Calculated properties

PET-OMat-S (machine-learned potential) run on rhombohedral BiFeO3 [R3c], at 3 GPa finished: V/N = 12.6 A^3/atom [measured: BiFeO3 (R3c) at ambient pressure: volume 12.36 Å³/atom (296 K, diffraction)]
PBEsol run on Ga2NP [P3m1] finished: V/N = 15.5 A^3/atom
PBEsol run on ordered PbS0.5Se0.5 [R-3m, No. 166] finished: calculated lowest direct bandgap = 0.406 eV [measured: PbS0.5Se0.5 (alloy, Fm-3m): band gap 0.33 eV (300 K)]
PBE run on FeCu2H6 [Fm-3m, No. 225] finished: compression modulus = 112 GPa
PBE run on MoHfSi4 [Cmme, No. 67] finished: V/N = 15.0 A^3/atom
PBE run on vacancy-ordered double perovskite PtRb2Cl6 finished: V/N = 29.8 A^3/atom [measured: volume 26.81 Å³/atom (diffraction)]
PBE run on AgW2 [Fmmm, No. 69] finished: unit-cell edge length a = 3.196 Å, unit-cell edge length b = 4.424 Å, lattice parameter c = 14.09 Å, density = 15.86 g/cm³, average nearest-neighbour interatomic distance = 2.725 Å, minimum first-shell distance around W = 2.723 Å
PET-MAD-S 1.6+D3(BJ) (machine-learned potential) run on Al2TeSe [R3m] finished: modulus of rigidity (Hill average) = 16.81 GPa, polycrystalline Young's modulus (Hill) = 41.40 GPa, stiffness matrix element C11 = 81.15 GPa, stiffness matrix element C12 = 18.96 GPa, stiffness matrix element C13 = 8.77 GPa, stiffness matrix element C33 = 28.49 GPa
PBEsol run on In2FeNiSm [I-4m2, No. 119] finished: net magnetization = 1.62 μB per atom
PBE run on Zn5CdS6 [P3m1, No. 156], +3% biaxial strain in the (0001) plane finished: electron effective mass = 0.15 m_e
HSE06 run on In2SbI, two-dimensional structure (remark: doubtful) finished: ionization energy = 4.22 eV
PBE run on GaAlN2 [P3m1], -3.6% biaxial strain in the (0001) plane, other dimensions held finished: electron effective mass = 0.27 m_e